Simulation summary

Crystal & Symmetry & Functional & Volume [Å³ per atom] & observed \\
\hline
BiAgK₂ & No. 63 & PBE & 37.0 & BiAgK2 (C2221): volume 35.01 Å³/atom (diffraction) \\